Calculated properties

tetragonal CdAgCu (I4mm) | PET-OMAD-S (machine-learned potential) (remark: doubtful: it relaxed to a cell whose proportions differ from the given one's by over 8%) | shear modulus (Hill average) 22.44 GPa | Young's modulus (Hill average) 62.81 GPa | elastic constant C11 120.8 GPa | elastic constant C12 92.24 GPa | elastic constant C13 103.0 GPa | elastic constant C33 104.5 GPa
B4CO4 (I-4) | revTPSS (remark: doubtful: it includes the strain energy of another functional's geometry) | formation energy -1.71 eV/atom
ZrSe3 (P21/m), +3% biaxial strain in the (001) plane | HSE06+D3(BJ) | computed smallest direct gap 1.334 eV | energy relative to the unstrained cell 16.81 meV/atom | mean in-plane stress, positive in tension 3.747 GPa
rhombohedral Ni5AuSn6 (R-3) | r2SCAN | volume 17.9 Å³/atom
tetragonal Hf4ZnCu (P4/mmm) | LAK | formation energy -0.16 eV/atom
CaLaLiS3 (C2/m) | PET-MAD-S 1.6 (machine-learned potential) | formation energy -2.20 eV/atom
Ga2O3 (R-3) | HSE06 | computed smallest direct gap 4.858 eV [lab value: Ga2O3 (β, C2/m): smallest direct gap 4.9 eV (ARPES)]
rhombohedral ZnO (R3m) | PET-OMat-S (machine-learned potential) | volume 12.4 Å³/atom [lab value: ZnO (P63mc): volume 11.80 Å³/atom (diffraction)]
MoCo2 (Cmcm), at 20 GPa | HISS+SOC | computed band gap 0.00 eV
tetragonal Zn5Ag (P4/mmm) | PBEsol | resistivity times mean free path, ρλ (along c) 8.332 10⁻¹⁶ Ω m²
monoclinic SrPb5Te6 (C2/m), on the lattice of SrSn5Te6 | PBEsol (remark: doubtful) | static dielectric constant 66.4
tetragonal ScGe2TaO8 (I-4) | PBEsol (remark: without LO-TO splitting) | highest zone-center phonon 788 cm-1
tetragonal SrAuCuGe2 (I-4m2), +1.5% biaxial strain in the (001) plane | PBEsol | strain normal to the (001) plane -1.242 %
cubic VWNbRu (F-43m) | LDA | computed band gap 0.00 eV
orthorhombic Ru2RhNiAl4 (Pmm2) | optB86b-vdW | computed band gap 0.00 eV
rhombohedral SrAl2SnO6 (R3) | PBEsol | formation energy -2.61 eV/atom